Calculated properties

compound  symmetry  system  functional  remark  result  lab value
B<sub>4</sub>P<sub>3</sub>Sb  P3m1  +1% uniaxial strain along [1-100]  r2SCAN  -  lattice constant a 3.345 Å; lattice constant c 11.05 Å; density 4.023 g/cm³; mean distance to the nearest neighbour 1.998 Å; shortest distance from Sb to its first shell of neighbours 2.134 Å; longest distance from Sb to its first shell of neighbours 2.290 Å  -
Sr<sub>2</sub>GeSe<sub>3</sub>  P-3m1  -  MS0  -  computed smallest direct gap 1.880 eV  -
Ti<sub>2</sub>Zr<sub>3</sub>HfN<sub>6</sub>  P-3m1  -  PBEsol  -  bulk modulus 275 GPa  -
AcBr<sub>2</sub>I  Cmcm  -  PBEsol  -  electron effective mass 0.56 m_e  -
Ti4TaCo3  P4/mmm  -  PET-OMat-S (machine-learned potential)  -  elastic constant C44 67.61 GPa; Poisson's ratio (Hill average) 0.347; longitudinal speed of sound in a polycrystal 5.327 km/s; transverse speed of sound in a polycrystal 2.578 km/s; elastic Debye temperature 355.3 K  -
Zn<sub>2</sub>HgCdTeSe<sub>3</sub>  Cm  -  PBE0  -  shear modulus (Hill average) 20.83 GPa; Young's modulus (Hill average) 55.24 GPa; highest zone-centre vibration of the computed cell 193.3 cm⁻¹; energy of mixing from CdHgZn2Se4 and CdHgZn2Te4 in the P-42m structure 13.68 meV/atom; Poisson's ratio (Hill average) 0.326; longitudinal speed of sound in a polycrystal 3.630 km/s  -
SrZn2Al2  P4/mmm  -  LDA  -  volume 19.2 Å³/atom  -
Y<sub>2</sub>SrO<sub>4</sub>  Cmcm  on the lattice of SrSc2O4  HSEsol+SOC  -  computed band gap 4.47 eV  unstrained Y2SrO4 (Pnma): band gap 6.1 eV (vacuum-ultraviolet reflectance)
NbCa<sub>5</sub>O<sub>6</sub>  C2/m  -1.2% uniaxial strain along [100]  r2SCAN  -  lowest optical phonon at the zone centre (negative if imaginary) 126.9 cm⁻¹  -
Na<sub>2</sub>GeCl<sub>4</sub>  Cmmm  -  HSE06  -  computed band gap 4.01 eV  -
PdCo<sub>2</sub>FeN  P4/mmm  +3.38% shear strain between [110] and [001]  MACE-MPA-0 (machine-learned potential)  -  energy relative to the unstrained cell 3.694 meV/atom; shear stress 3.201 GPa  -
Ta2WMoAs4  Amm2  -  PBEsol  without LO-TO splitting  highest zone-center phonon 287 cm-1  -
SiO<sub>2</sub>  C222<sub>1</sub>  -  PBEsol  -  lowest optical phonon at the zone centre (negative if imaginary) 40.91 cm⁻¹; mean electronic relative permittivity 2.228; long-wavelength refractive index (mean over directions) 1.493  SiO2 (amorphous): electronic permittivity 2.25; SiO2 (quartz, P3121): refractive index 1.553 (at 589.3 nm, 293 K)
AlSc<sub>2</sub>Y<sub>3</sub>N<sub>6</sub>  P4/mmm  -  r2SCAN  -  hole mass (harmonic mean over directions) 0.389 m_e  -
In<sub>2</sub>Al<sub>3</sub>NAs<sub>4</sub>  Imm2  -  PBEsol  -  Vickers hardness (empirical estimate) 5.532 GPa; longitudinal speed of sound in a polycrystal 5.087 km/s; transverse speed of sound in a polycrystal 2.771 km/s; elastic Debye temperature 329.8 K  -
ScAlN<sub>2</sub>  C2/m  +1.5% biaxial strain in the (100) plane  r2SCAN-L  -  computed band gap 1.09 eV  -